SrHg (Pm-3m): theory against experiment

### Volume
| source | value | notes |
|---|---|---|
| DFT (r2SCAN) | 31.25 Å³/atom | calculated |
| r2SCAN+D3(BJ) | 30.81 Å³/atom | calculated |
| SCAN | 30.46 Å³/atom | calculated |
| DFT (LDA) | 28.56 Å³/atom | calculated |
| MACE-MPA-0 (machine-learned potential) | 32.79 Å³/atom | calculated |
| PET-OMAD-S (machine-learned potential) | 29.98 Å³/atom | calculated |
| PBEsol+D3(BJ) | 28.68 Å³/atom | calculated |
| DFT-PBEsol | 30.17 Å³/atom | calculated |
| PET-OMat-S (machine-learned potential) | 32.3 Å³/atom | calculated |
| PW91 | 32.28 Å³/atom | calculated |
| PBE+D3 | 30.95 Å³/atom | calculated |
| SevenNet-l3i5 (machine-learned potential) | 32.54 Å³/atom | calculated |
| DFT-PBE | 32.41 Å³/atom | calculated |
| PBE+D3(BJ) | 30.68 Å³/atom | calculated |
| experiment | 30.16 Å³/atom | diffraction |
| experiment | 30.93 Å³/atom | diffraction |

### Lattice constant a
| source | value | notes |
|---|---|---|
| DFT-PBEsol | 3.922 Å | calculated |
| DFT (r2SCAN) | 3.966 Å | calculated |
| DFT-PBE | 4.017 Å | calculated |
| experiment | 3.922 Å | diffraction |
| experiment | 3.93 Å | CsCl type |